{"formula": "In6PN5", "sg": "P31m", "case": "(10-10) surface, 5.5 Å film", "xc": "HSE06 hybrid DFT", "computed smallest direct gap [eV]": 1.526}
{"formula": "NaI", "sg": "Fm-3m", "case": "(110) surface, 6.8 Å film", "xc": "HSE06 hybrid DFT", "computed smallest direct gap [eV]": 3.938, "measured": "bulk NaI (Fm-3m): band gap = 5.9 eV (300 K, Tl-activated scintillator)"}
{"formula": "HfTiO4(010) surface", "sg": "P2_12_12, no. 18", "case": "7.6 Å film", "xc": "HSE06 hybrid DFT", "computed smallest direct gap [eV]": 4.160}
{"formula": "Al2CS(11-20) surface", "sg": "P3m1, no. 156", "case": "3.5 Å film", "xc": "DFT-LDA", "computed smallest direct gap [eV]": 2.072}
{"formula": "MgZn3O4", "sg": "R3m", "case": "(11-20) surface, 8.1 Å film", "xc": "HSEsol", "computed smallest direct gap [eV]": 3.176, "measured": "MgZn3O4 (alloy, P63mc): band gap = 3.83 eV (film, optical absorption)"}
{"formula": "GaAlTe2", "sg": "P3m1, no. 156", "case": "2D slab, 1 layer", "xc": "HSE06@PBE", "computed smallest direct gap [eV]": 2.949}
{"formula": "α-SnO", "sg": "P4/nmm", "case": "sheet, 4 layers", "xc": "r²SCAN+D3(BJ)", "computed smallest direct gap [eV]": 1.993, "measured": "bulk SnO (P4/nmm): smallest direct gap = 2.27 eV"}
{"formula": "BN", "sg": "P-6m2, no. 187", "case": "2D slab, 2 layers", "xc": "HSE06 hybrid DFT", "computed smallest direct gap [eV]": 5.913, "measured": "BN (hexagonal (h-BN), P63/mmc): smallest direct gap = 6.4 eV (film, 300 K, photocurrent spectroscopy)"}
{"formula": "Sr2NI", "sg": "R-3m", "case": "(11-20) surface, 7.9 Å film", "xc": "HSE06 hybrid DFT", "computed smallest direct gap [eV]": 1.657}
{"formula": "Cd5S3Se2(11-20) surface", "sg": "R3m, no. 160", "case": "4.3 Å film", "xc": "PBE+D3(BJ)", "computed smallest direct gap [eV]": 2.272}
{"formula": "cadmoselite (CdSe)", "case": "(11-20) face, 8.6 Å film", "xc": "HSE06@PBE", "computed smallest direct gap [eV]": 2.305, "measured": "bulk CdSe (P63mc): band gap = 1.7 eV (bulk)"}
{"formula": "TlGaTe2", "sg": "I4/mcm, no. 140", "xc": "HSE06@PBE", "computed smallest direct gap [eV]": 0.614}
{"formula": "CdI2-type PtSe2", "case": "2D slab, 2 layers", "xc": "DFT-LDA", "computed smallest direct gap [eV]": 0.746}
{"formula": "AgP2BiSe6", "sg": "R-3, no. 148", "case": "2D slab, 2 layers", "xc": "PBE0@PBE", "remark": "doubtful: the k-mesh, or the interpolation on it, may be too coarse", "computed smallest direct gap [eV]": 3.030, "measured": "AgP2BiSe6 (R-3): smallest direct gap = 1.67 eV (at 20 K, by thermoreflectance, on a thin flake)"}
{"formula": "costibite CoSbS(100) surface", "case": "3.6 Å film", "xc": "r2SCAN meta-GGA", "computed smallest direct gap [eV]": 0.408, "measured": "bulk CoSbS (pararammelsbergite type, Pbca): band gap = 0.5 eV (thermal gap, from data above 600 K, resistivity vs temperature)"}
{"formula": "Sn2PtS2Se4", "sg": "Cm", "case": "sheet, 2 layers", "xc": "HSE06@PBE", "computed smallest direct gap [eV]": 1.472}